Simulation summary

Within DFT (LDA), Li2MgSiSe4 (I-4) (remark: doubtful) is found to have a conduction-band effective mass of 0.62 m_0.
NbCo2Cu (Fm-3m) (-0.75% (001) biaxial strain) was studied in DFT-PBEsol, where its lowest optical phonon frequency at Γ (imaginary shown as negative) equals 206.6 cm⁻¹.
Within r²SCAN+SOC, ZrTiGe2 (P2/m) is found to have a formation energy of -0.56 eV per atom.
GeHgS2 (P-3m1) was studied in DFT-PBEsol, where its polycrystalline shear modulus in the Voigt-Reuss-Hill approximation equals 11.01 GPa, its modulus of elasticity (Hill average) equals 29.53 GPa, its second-order elastic constant C11 equals 101.6 GPa, its second-order elastic constant C12 equals 42.14 GPa, its second-order elastic constant C13 equals 8.96 GPa and its second-order elastic constant C33 equals 26.65 GPa.
Ca2Al3InO8 (Pm) was studied in DFT (r2SCAN), where its maximum zone-centre vibrational frequency of the computational cell equals 753.9 cm⁻¹ and its formation energy referenced to the P21/m phases of CaAl2O4 and CaIn2O4 equals 51.26 meV/atom.
Within DFT (LDA), CNH6F (R3m) is found to have a mean atomic volume of 7.6 A^3/atom.
As measured, unstrained SiO2 (P42/mnm) has a thermal conductivity of 80 W/(m K) (single crystal, 295 K, time-domain thermoreflectance). stishovite (silica) (-3% uniaxial deformation along [100]) was studied in DFT (r2SCAN), where its lowest optical phonon frequency at Γ (imaginary shown as negative) equals 243.7 cm⁻¹, its average lattice thermal conductivity at 300 K equals 99.64 W/mK, its phonon thermal conductivity perpendicular to the c-axis at 300 K equals 82.09 W/mK, its phonon thermal conductivity along the c-axis at 300 K equals 134.8 W/mK and its mean phonon thermal conductivity κph at 300 K, excluding phonon-isotope scattering equals 102.3 W/mK.
Within hybrid DFT (HSE06), Be2Cd2SeTe3 (Amm2) is found to have a computed lowest direct bandgap of 1.881 eV.
Experimentally, unstrained KN3 (I4/mcm) has an electronic permittivity of 2.3. Within DFT (r2SCAN), KN3 (potassium azide) (R-3m) (sheared by +2.25% between the [1-100] and [11-20] axes) is found to have a lowest optical phonon frequency at Γ (imaginary shown as negative) of 123.0 cm⁻¹, a ⟨ε∞⟩ of 2.141 and a directionally averaged long-wavelength refractive index of 1.463.
Zr4B2SbS (P-6m2) was studied in DFT-PBEsol, where its bulk elastic modulus equals 140 GPa.
Within DFT-PBEsol, Fe2Pd (Cmmm) is found to have a density of states within about 0.2 eV of the Fermi energy of 0.981 states/eV per atom, a spin polarization P close to the Fermi level of -70.29 %, a polycrystalline shear modulus in the Voigt-Reuss-Hill approximation of 53.20 GPa, a modulus of elasticity (Hill average) of 146.1 GPa, a maximum atom-resolved spin moment of 2.800 Bohr magnetons and a VRH Poisson's ratio of 0.373.
PdCu2Al (P4/mmm) was studied in DFT-PBEsol, where its mean atomic volume equals 12.8 A^3/atom.